Calculated properties

formula  symmetry  case  observed  functional  remark  result
In5GaSe3S3  P3m1  -  -  revPBE0  -  computed width of the largest electronic gap close to EF 1.996 eV; computed HOMO-LUMO gap 1.996 eV
ScAlN2  R3m  neutral scandium vacancy (site 1 of 2), simulation box of 32 atoms  -  DD-r2SCANH  doubtful  computed width of the largest electronic gap close to EF 1.580 eV
Cu2CdGeSe4 (copper cadmium germanium selenide)  Pmn21  bromine substitutional on selenium (site 3 of 3), 1 of 16 replaced  undoped Cu2CdGeSe4 (orthorhombic, Pmn21): band gap 1.2 eV  PBEsol  doubtful: the moment doesn't fit the electron count, so bands are partly filled on this k-mesh  computed width of the largest electronic gap close to EF 0.274 eV; computed HOMO-LUMO gap 0.000 eV
K2Cr2O7 (potassium bichromate)  C2/c  tungsten substitutional on chromium, 1 of 8 replaced  -  HSE06  -  computed width of the largest electronic gap close to EF 4.403 eV; computed HOMO-LUMO gap 4.403 eV
Ga2Al2NP3  Pm  -  -  DD-r2SCANH  -  computed width of the largest electronic gap close to EF 1.669 eV; computed HOMO-LUMO gap 1.669 eV
TaNb7As3P5  C2  neutral antisite niobium on the arsenic sublattice (next to 6 Nb), simulation box of 32 atoms  -  B3PW91  doubtful  computed width of the largest electronic gap close to EF 0.459 eV; computed HOMO-LUMO gap 0.459 eV
defect chalcopyrite cadmium thioaluminate  -  neutral cadmium vacancy, simulation box of 35 atoms  undoped CdAl2S4 (tetragonal, I-4): band gap 4.2 eV (approximate)  r2SCAN  -  computed width of the largest electronic gap close to EF 2.999 eV; computed HOMO-LUMO gap 0.000 eV
Bi5SbTe9  P3m1  -  -  PBE0  -  computed width of the largest electronic gap close to EF 1.347 eV; computed HOMO-LUMO gap 1.347 eV
Cs2InCl5  I4mm  neutral chlorine vacancy (1-fold site), simulation box of 32 atoms  -  DD-r2SCANH  doubtful  computed width of the largest electronic gap close to EF 3.539 eV
Rb2AgBr3  Pnma  neutral silver vacancy, simulation box of 48 atoms  -  PBE0  doubtful: the k-mesh, or the interpolation on it, may be too coarse  computed width of the largest electronic gap close to EF 4.212 eV
SrCa5S6  C2/m  bismuth substitutional on sulfur (site 1 of 2), 1 of 18 replaced  -  DD-PBE0  doubtful  computed width of the largest electronic gap close to EF 1.239 eV
YInAl6N8  Pm  mercury substitutional on aluminum (site 2 of 6), 1 of 12 replaced  -  HSE06  doubtful: the run may have ended in a false, metastable or unconverged electronic or spin state  computed width of the largest electronic gap close to EF 1.480 eV; computed HOMO-LUMO gap 0.000 eV
zinc aluminate spinel  -  -  -  HSE06  -  computed width of the largest electronic gap close to EF 5.979 eV; computed HOMO-LUMO gap 5.979 eV
GaAlB2P4  Pm  neutral antisite aluminum on the gallium sublattice, simulation box of 64 atoms  -  r2SCAN0  -  computed width of the largest electronic gap close to EF 2.020 eV; computed HOMO-LUMO gap 2.020 eV
RbTe  P-62m  bismuth substitutional on tellurium (site 2 of 2), 1 of 18 replaced  -  HSE06  -  computed width of the largest electronic gap close to EF 0.891 eV; computed HOMO-LUMO gap 0.891 eV; total spin magnetic moment of the cell 1 μB; maximum local spin moment 0.394 μB
MgNi2O4  I41/amd  Ca substituting for Mg, 1 in 4  -  B3LYP  -  computed width of the largest electronic gap close to EF 2.306 eV; computed HOMO-LUMO gap 2.306 eV; total spin magnetic moment of the cell 8 μB; maximum local spin moment 0.872 μB
RbIrTe2  R-3m  cobalt substitutional on iridium, 1 of 7 replaced  -  SOGGA  -  computed width of the largest electronic gap close to EF 0.651 eV; computed HOMO-LUMO gap 0.651 eV
Li2MgSi  F-43m  -  -  LAK  -  computed width of the largest electronic gap close to EF 0.456 eV; computed HOMO-LUMO gap 0.456 eV
SrTa2O6 (strontium metatantalate)  P4/mmm  hafnium substitutional on tantalum, 1 of 8 replaced  undoped SrTa2O6 (Pnma): band gap 4.4 eV (powder, diffuse-reflection absorption spectroscopy)  HSE06  doubtful: the k-mesh, or the interpolation on it, may be too coarse  computed width of the largest electronic gap close to EF 3.574 eV
YSc6N7  Immm  neutral Sc vacancy (site 2 of 3), 28-atom cell  -  HSE06  -  computed width of the largest electronic gap close to EF 1.391 eV; computed HOMO-LUMO gap 0.000 eV
Cu3N  Pm-3m  Hf substituting for Cu, 1 in 24  undoped Cu3N (anti-ReO3, Pm-3m): optical gap 1.92 eV (UV-vis absorption)  HSE06  -  computed width of the largest electronic gap close to EF 0.244 eV; computed HOMO-LUMO gap 0.000 eV
K2HgSnSe4  I-42m  neutral mercury vacancy, simulation box of 32 atoms  undoped K2HgSnSe4 (tetragonal): band gap 2.01 eV  HSE06  -  computed width of the largest electronic gap close to EF 1.524 eV; computed HOMO-LUMO gap 0.779 eV; total spin magnetic moment of the cell 2 μB; maximum local spin moment 0.338 μB
Hf2ZrNi4Sb4  I-42m  -  -  DD-RSH-CAM  -  computed width of the largest electronic gap close to EF 0.537 eV; computed HOMO-LUMO gap 0.537 eV
Ga7N2P5  I-4m2  cadmium substitutional on gallium (site 4 of 4), with 2.86% cadmium  -  r2SCAN+rVV10  -  computed width of the largest electronic gap close to EF 0.587 eV; computed HOMO-LUMO gap 0.000 eV
InSiTe3  P-31m  -  -  B1WC  -  computed width of the largest electronic gap close to EF 1.171 eV; computed HOMO-LUMO gap 1.171 eV
Zn8SSe7  P3m1  chlorine substitutional on selenium (site 3 of 7), 1 of 21 replaced  -  LDA  -  computed width of the largest electronic gap close to EF 0.894 eV; computed HOMO-LUMO gap 0.000 eV
Ag8SeTe3  P1  neutral silver vacancy (next to 3 Ag and 3 Te), simulation box of 24 atoms  -  HSE06  -  computed width of the largest electronic gap close to EF 0.688 eV; computed HOMO-LUMO gap 0.000 eV
coesite (silicon dioxide)  C2/c  -  SiO2 (amorphous, fused silica): band gap 9.0 eV (298 K)  GW (G0W0@r2SCAN)  -  computed width of the largest electronic gap close to EF 8.997 eV; computed HOMO-LUMO gap 8.997 eV
SrWO4 (strontium tungstate)  C2/c  -  -  DD-r2SCANH  -  computed width of the largest electronic gap close to EF 7.593 eV; computed HOMO-LUMO gap 7.593 eV
MnSb2S4  P-1  -  MnSb2S4 (phase not stated): band gap 1.0 eV (600 to 750 K, thermal gap, electrical conductivity)  B1WC  not the ground state  computed width of the largest electronic gap close to EF 1.735 eV; computed HOMO-LUMO gap 1.735 eV; maximum local spin moment 4.420 μB
NiAs-type magnesium selenide  -  -  MgSe (zinc blende, F-43m): band gap 4.05 eV (300 K)  PBEsol  -  computed width of the largest electronic gap close to EF 2.353 eV; computed HOMO-LUMO gap 2.353 eV
Pb8S7Se  Cmmm  tin substitutional on lead (site 4 of 4), with 6.25% tin  -  DD-RSH-CAM  -  computed width of the largest electronic gap close to EF 0.441 eV; computed HOMO-LUMO gap 0.441 eV